First-principles data

- α-lithium nitride, -0.5% biaxial strain in the (0001) plane: PBEsol (remark: without LO-TO splitting) highest Γ-point phonon frequency 685 cm⁻¹
- LiLu4AlSe8 [F-43m]: PET-MAD-S 1.6 (machine-learned potential) (remark: without LO-TO splitting) highest Γ-point phonon frequency 328 cm⁻¹
- tungsten triselenide [P-421m, #113]: PET-MAD-S 1.6 (machine-learned potential) (remark: without LO-TO splitting) highest Γ-point phonon frequency 357 cm⁻¹
- Co3MgO4 [P3m1, #156]: PET-OMat-S (machine-learned potential) (remark: without LO-TO splitting) highest Γ-point phonon frequency 594 cm⁻¹
- AlInAsSb [Pmm2, #25], on the lattice of InAlPSb: PBE (remark: without LO-TO splitting) highest Γ-point phonon frequency 337 cm⁻¹
- t-tellurium, -1.5% biaxial strain in the (11-20) plane: LDA (remark: without LO-TO splitting) highest Γ-point phonon frequency 128 cm⁻¹ [lab value: unstrained Te (trigonal, P3121): highest zone-centre phonon = 140 cm⁻¹ (300 K, Raman scattering)]
- ordered CdS0.5Te0.5 [P3m1, #156]: PBE+D3 (remark: without LO-TO splitting) highest Γ-point phonon frequency 253 cm⁻¹
- rhombohedral molybdenum disulfide, +3.6% uniaxial strain along [11-20]: PET-OMat-S+D3(BJ) (machine-learned potential) (remark: without LO-TO splitting) highest Γ-point phonon frequency 447 cm⁻¹ [lab value: unstrained MoS2 (P63/mmc): highest zone-centre phonon = 470 cm⁻¹ (300 K, infrared reflectivity)]
- AgAl [R-3m, #166]: LDA (remark: without LO-TO splitting) highest Γ-point phonon frequency 282 cm⁻¹
- lanthanum scandate [P3m1, #156]: PBEsol (remark: without LO-TO splitting) highest Γ-point phonon frequency 576 cm⁻¹
- LiInS2 [P3m1]: PBEsol (remark: without LO-TO splitting) highest Γ-point phonon frequency 428 cm⁻¹ [lab value: LiInS2 (Pna21): highest zone-centre phonon = 400.4 cm⁻¹ (single crystal, polarized infrared reflectivity fit)]
- PtHf [Pm-3m, #221], on the lattice of HfRu: MACE-MPA-0 (machine-learned potential) (remark: without LO-TO splitting) highest Γ-point phonon frequency 111 cm⁻¹